According to r²SCAN+D3(BJ), monoclinic ordered OsOBr0.5Cl1.5 (C2) (remark: doubtful) has an electronic density of states near the Fermi level (within about 0.4 eV) of 0.250 states/eV per atom. According to r2SCAN, Au substituting for Pd in PdAg5 (Cmmm) (1 in 6) (remark: doubtful) has a ΔE_sub of 0.11 eV. According to mBEEF, the (0001) surface plane of trigonal Mg4Rh2Ag3 (P-3m1) (8.4 Å film) has a calculated bandgap energy of 0.00 eV. According to HSE06, a neutral Sn vacancy in PbSnSSe (P21/m) (32-atom cell) has a calculated maximum bandgap in the neighbourhood of the Fermi energy of 0.785 eV and a calculated energy of the lowest unoccupied state relative to the highest occupied state of 0.000 eV. At the HSE12s level, the (110) surface plane of orthorhombic Ag2GeS2Se (Cmc21) (18.0 Å film) shows a calculated bandgap energy of 1.96 eV. According to r2SCAN, a substitutional arsenic impurity at the phosphorus site (AsP) in tetragonal ScPSe (P4/nmm) (6.25% As) (remark: doubtful: it relaxed to a cell whose proportions differ from the given one's by over 8%) has a calculated energy of the lowest unoccupied state relative to the highest occupied state of 0.000 eV. According to rev-vdW-DF2, rhombohedral Sb2S2Te (R-3m) has a cell volume per atom of 26.9 Å³ per atom. At the SevenNet-0 (machine-learned potential) level, a neutral gallium-on-indium antisite defect (GaIn) (next to 3 As and 1 P) in triclinic In3Ga4PAs6 (P1) (28-atom cell, from the pure elements) shows a defect formation energy of -0.27 eV. According to MS0, La6HfSc2 (Immm) has a cell volume per atom of 31.1 Å³ per atom. According to optB88-vdW, a substitutional phosphorus impurity at the nitrogen site (PN) (next to 3 Ca, 2 Hf and 1 Ta) in monoclinic Ca2HfTaN4 (P2/m) (1 in 16) has an electronic density of states near the Fermi level (within about 0.4 eV) of 0.211 states/eV per atom. According to PBEsol+D3, the (010) surface plane of orthorhombic SrCaAuZn (Amm2) (8.6 Å film) has a workfunction of 3.01 eV. According to WC, monoclinic La3NPBi (P21/m) has a calculated bandgap energy of 0.00 eV. According to optPBE-vdW, Ag substituting for Mg in CaMgGa2 (P4/mmm) (1 in 8) (remark: doubtful: it includes the strain energy of another functional's geometry) has a ΔE_sub of 0.52 eV. At the PBEsol level, the (110) surface plane of tetrataenite (FeNi) (3.5 Å film) shows an electronic density of states near the Fermi level (within about 0.2 eV) of 0.992 states/eV per atom, a spin polarization near the Fermi level of -63.65 % and a maximum local spin moment of 2.839 μB. According to r2SCAN, a neutral Y interstitial in Y6AlTe2 (P-62m) (27-atom cell, from the pure elements) has a defect formation energy of 2.38 eV. At the PBEsol level, a substitutional gallium impurity at the boron site (GaB) in orthorhombic SrIr2B2 (Fddd) (1 in 12) shows a ΔE_sub of 0.97 eV. According to HSEsol, the (100) surface plane of tetragonal ordered Cd0.4Hg0.4Zn0.2S (I-4m2) (4.0 Å film) has an EA of 3.69 eV. According to BLYP, Sb substituting for P (4-fold site) in Na3Ca3AlP4 (P63mc) (1 in 16) (remark: doubtful: it includes the strain energy of another functional's geometry) has a ΔE_sub of 0.67 eV. According to r2SCAN, a neutral scandium vacancy (VSc) (next to 4 In and 8 Sc) in tetragonal ordered Sc3In0.5Ga0.5 (P4/mmm) (32-atom cell) has a mean radial shift ⟨Δr⟩ of the defect's first neighbours (negative if inward) of -0.049 angstrom and a maximum atomic displacement in the host lattice of 0.101 angstrom. At the TASK level, tetragonal AgZnAsO4 (I-4) (remark: doubtful) shows a hole effective mass (harmonic mean over directions) of 2.318 m0. According to PBEsol+DMFT, HfZrTi2Mn2Ru2 (P-4m2) has a highest long-lived on-site d-electron moment in the paramagnetic (PM) phase of 0.527 μB, a largest unscreened (instantaneous) d-shell local moment of 1.960 μB and a ratio of the quasiparticle effective mass to the band mass of 1.406. According to HSE06, a neutral strontium vacancy (VSr) in tetragonal SrFe2PAs (I4mm) (25-atom cell, from the pure elements) (remark: doubtful: it includes the strain energy of another functional's geometry) has a defect formation energy of 3.36 eV. According to HSE06, rhombohedral chromium(III) chloride has a magnetic moment per atom of 0.75 μB/atom. In the lab, it shows a saturation moment per atom of 0.75 μB (rhombohedral low-temperature phase, in a saturating field, 2 K, magnetization). At the PBEsol+SOC level, the (001) surface plane of tetragonal Co2Ni (I41/amd) (10.3 Å film) shows a calculated bandgap energy of 0.00 eV.